## indium nitride, Pb_In center, site fraction 1/18
PET-OMat-S (machine-learned potential) results
ΔE_sub: 1.58 eV

## PdZn, (101) film, about 9 Å thick, with Mg for the outermost Zn
r²SCAN results
WF: 4.16 eV

## BaHg (No. 221)
GGA-PBEsol results
lattice parameter a: 4.084 angstrom
mass density: 8.239 g cm⁻³
average nearest-neighbor distance ⟨dNN⟩: 3.537 angstrom
shortest nearest-neighbor distance: 3.537 angstrom
experiment: a = 4.133 Å (CsCl type)

## aragonite-type strontium carbonate
GGA-PBEsol results
lattice parameter a: 5.951 angstrom
b-axis lattice constant: 5.103 angstrom
c-axis lattice parameter: 8.414 angstrom
mass density: 3.838 g cm⁻³
average nearest-neighbor distance ⟨dNN⟩: 1.546 angstrom
shortest nearest-neighbor distance: 1.294 angstrom
experiment: a = 5.997, b = 5.09, c = 8.358 Å (diffraction, on the paper's own axes), density = 3.7 g/cm³ (288 to 298 K)

## ruthenium (No. 225), (110) surface, 9.4 Å thin film
SevenNet-0 (machine-learned potential) results
specific surface energy: 3.33 J/m²

## TiCoNiSi6 (No. 107)
PET-OMat-S (machine-learned potential) results
remark: without LO-TO splitting
highest phonon wavenumber at q = 0 (without LO–TO splitting): 401 cm-1

## Pt2Al3 (No. 164)
DFT-LDA results
DOS near EF (about ±0.4 eV): 0.189 states/eV per atom

## zinc telluride, (110) surface, 8.7 Å thin film
PBE+D3 results
E_vac − E_CBM: 3.35 eV
experiment: ZnTe (zincblende, F-43m): electron affinity = 3.53 eV

## Ta2TiVSe8 (No. 12)
GGA-PBEsol results
magnetic moment per atom: 0.17 μB/atom

## Li3Ga2AlO6 (C2/m), (010) surface, 8.6 Å film
GGA-PBEsol results
average nearest-neighbor distance ⟨dNN⟩: 1.934 angstrom
height difference between the highest and lowest nuclei in the film: 7.126 angstrom
shortest nearest-neighbor distance: 1.836 angstrom

## GeSi3O8 (No. 65)
rigid-ion Morse (force field) results
average volume per atom: 8.6 Å³/atom

## NiAl2 (No. 12), (100) surface, 6.3 Å thin film
PET-OMat-S (machine-learned potential) results
specific surface energy: 1.39 J/m²

## InGaPAs (No. 156), (11-20) surface, 6.1 Å thin film
GGA-PBEsol results
average nearest-neighbor distance ⟨dNN⟩: 2.408 angstrom
height difference between the highest and lowest nuclei in the film: 4.531 angstrom
shortest nearest-neighbor distance: 2.302 angstrom

## rutile titanium dioxide (No. 136), (101) surface, 9.9 Å thin film
GGA-PBEsol results
VBM depth below vacuum: 6.75 eV
experiment: TiO2 (P42/mnm): ionisation energy = 7.57 eV (single crystal, (001) face, UPS work function plus XPS valence-band edge)

## titanium nitride, (001) surface, 12.7 Å thin film
MEAM (force field) results
specific surface energy: 1.30 J/m²

## cadmium telluride, (110) surface, 7.0 Å thin film
GGA-PBEsol results
average nearest-neighbor distance ⟨dNN⟩: 2.761 angstrom
height difference between the highest and lowest nuclei in the film: 4.958 angstrom
shortest nearest-neighbor distance: 2.748 angstrom